First-principles data

formula, space group, case, lab value, functional, cell volume per atom [Å³/atom]
AlSb, F-43m, -, volume = 28.86 Å³/atom (diffraction), MACE-MPA-0 (machine-learned potential), 29.9
GaSbBP3, P3m1, -, -, PBEsol, 19.2
B1 HfC, -, ε_biax = +0.5% in the (110) plane, -, PET-OMat-S (machine-learned potential), 12.6
AlBN2, P-4m2, -, -, PBE, 8.2
zinc-blende InP, F-43m, +1% biaxial strain in the (110) plane, unstrained InP (F-43m): volume = 25.41 Å³/atom (diffraction), Vashishta (force field), 25.6
zincblende GaAs, F-43m, ε_biax = -3% in the (111) plane, unstrained GaAs (F-43m): volume = 22.59 Å³/atom (diffraction), PET-OMat-S (machine-learned potential), 22.7
fluorite-type CoSi2, -, uniaxially strained by +2% along [110], unstrained CoSi2 (Fm-3m): volume = 12.87 Å³/atom (diffraction), LDA, 12.4
cubic Laves phase LaNi2, -, -, volume = 16.80 Å³/atom (diffraction), PBE, 16.7
body-centered cubic K, -, -, "volume = 71.77 Å³/atom (66 K, diffraction)", r²SCAN, 76.5
Ir2Sb, Fm-3m, -, -, PBEsol, 18.0
HgCd2S3, P3m1, -, -, Stillinger-Weber (force field), 24.9
AgZn2, I4/mcm, -, -, PBEsol, 16.5
AgAl, P-3m1, -, AgAl (R-3m): volume = 17.18 Å³/atom (diffraction), PBEsol, 16.3
TiTaC2, R-3m, -, -, LDA, 10.2
NiAs-type SnCu, -, uniaxially strained by -1% along [0001], unstrained SnCu (P63/mmc): volume = 19.33 Å³/atom (diffraction), PW91, 19.4
WGe2Ru, Fm-3m, -, -, r²SCAN, 14.4
Zn2STe, P-4m2, ε_biax = +1.2% in the (001) plane, -, PET-OMat-S (machine-learned potential), 25.0
Cu3Au-type ZrIr3, -, ε_biax = +3% in the (001) plane, unstrained ZrIr3 (Pm-3m): volume = 15.29 Å³/atom (diffraction), PBEsol, 15.7
Pb3STe2, P-3m1, -, -, PET-OMAD-S (machine-learned potential), 30.7
Hf2TiCN2, P-3m1, -, -, LDA, 10.8
B2 AuY, Pm-3m, -, volume = 22.54 Å³/atom (diffraction), PBE, 23.4
Ga2AlP2N, I-4m2, -, -, r²SCAN, 17.2
3C-GaP, -, -, volume = 20.24 Å³/atom (diffraction), LDA, 19.9
LuVS4, I4_1/amd, -, -, PBE, 23.4
zinc-blende ZnS, F-43m, at 12 GPa, ZnS (F-43m) at ambient pressure: volume = 20.51 Å³/atom (diffraction), AM05, 17.1
TaGeSi, I4mm, -, -, r²SCAN, 15.3
Nb, Im-3m, -, volume = 18.56 Å³/atom (diffraction), r²SCAN, 18.0
AlB2-type VB2, P6/mmm, -, "volume = 7.93 Å³/atom (295 K, diffraction)", r²SCAN, 7.8
delta-WN, P-6m2, -, volume = 10.23 Å³/atom (diffraction), PET-OMAD-S (machine-learned potential), 10.1
rock-salt RbF, Fm-3m, -, volume = 22.43 Å³/atom (diffraction), revPBE, 24.5
zincblende SiGe, -, -, -, CHGNet 0.3.0 (machine-learned potential), 22.1
NbRu2Al, Fm-3m, -, volume = 14.43 Å³/atom (diffraction), PET-OMAD-S (machine-learned potential), 14.3